Simulation summary

## ordered Zr0.5Hf0.5O2 (100) (No. 119), t_film = 6.0 Å
revPBE results
calculated VBM–CBM gap: 3.60 eV

## TaWMoS6, neutral vacant sulfur site (next to 1 Ta and 2 W) in a sheet, 27-atom supercell, referenced to the pure elements
MACE-MPA-0 (machine-learned potential) results
defect formation enthalpy ΔH_f: 2.62 eV

## WMoSe2Te2 (P3m1), P substituting for Se (next to 3 W), 12.5% P
rev-vdW-DF2 results
lattice parameter along the a axis: 3.425 Å
lattice parameter c: 13.33 Å
average distance from the dopant site to its 3 nearest neighbors: 2.415 Å
relative change in mean atomic volume: -1.077 %

## Al3Ni (Pm-3m)
EAM (force field) results
atomic volume: 13.7 Å3/atom

## ZnTiO2Cl2 (No. 25), 2D form, 2 ML
PBE+D3(BJ) results
remark: doubtful
E_vac − E_CBM: 5.28 eV

## FeNiB (010) (No. 46), t_film = 10.0 Å
LDA results
DOS within ~0.2 eV of E_F: 0.908 states/eV per atom
spin polarization near the Fermi level: -42.51 %
largest on-site spin moment: 2.470 Bohr magnetons

## vanadium disilicide, (0001)-oriented slab, about 11 Å thick, with titanium in place of the outermost vanadium
LDA results
remark: doubtful
DOS within ~0.2 eV of E_F: 0.750 states/eV per atom

## ordered SnS1.5Te0.5 (No. 156), tellurium-site phosphorus, substituted fraction x = 1/4
PBE+D3(BJ) results
DOS within ~0.4 eV of E_F: 0.207 states/eV per atom

## Ba2ZnBi2 (No. 72)
GGA-PBE results
lattice parameter along the a axis: 7.401 Å
lattice parameter b: 14.56 Å
lattice parameter c: 7.209 Å
mass per unit volume: 6.482 g/cc
avg. NN distance r_NN: 3.109 Å
mean Bi–neighbor distance (2 nearest neighbors): 2.896 Å
experiment: a = 7.28, b = 14.325, c = 7.089 Å (200 K, diffraction, on the paper's own axes)

## α-quartz germanium oxide (No. 152), neutral vacant oxygen site, 27-atom host supercell, Ge-rich regime
LDA results
remark: doubtful: it includes the strain energy of another functional's geometry
defect formation enthalpy ΔH_f: 0.77 eV

## ZrAgZnC2 (100) (No. 119), t_film = 6.1 Å
PET-OMAD-S (machine-learned potential) results
E_surf: 0.90 J/m2

## zinc blende Si0.5Ge0.5
GGA-PBE results
largest normal-mode wavenumber at the simulation cell's Brillouin-zone center: 398.5 cm⁻¹

## W4SeS7 (Cm), P substituting for S (site 5 of 7), 14.3% P
GFN1-xTB (tight binding) results
calculated largest energy gap near the Fermi level: 0.467 eV
calculated HOMO-LUMO energy gap ΔE_HL: 0.000 eV

## VNiSi (110) (No. 216), t_film = 3.8 Å
GGA-PBEsol results
avg. NN distance r_NN: 2.244 Å
geometric slab thickness excluding atomic radii: 1.956 Å
shortest nearest-neighbor distance: 2.202 Å

## Ba2ZrTiO6 (No. 225)
r²SCAN results
lattice parameter along the a axis: 8.191 Å
mass per unit volume: 6.162 g/cc
avg. NN distance r_NN: 2.181 Å
mean Ba–neighbor distance (12 nearest neighbors): 2.896 Å

## Cs2TiPCl (11-20) (No. 187), t_film = 8.5 Å
GGA-PBEsol results
avg. NN distance r_NN: 2.979 Å
geometric slab thickness excluding atomic radii: 7.695 Å
shortest nearest-neighbor distance: 2.357 Å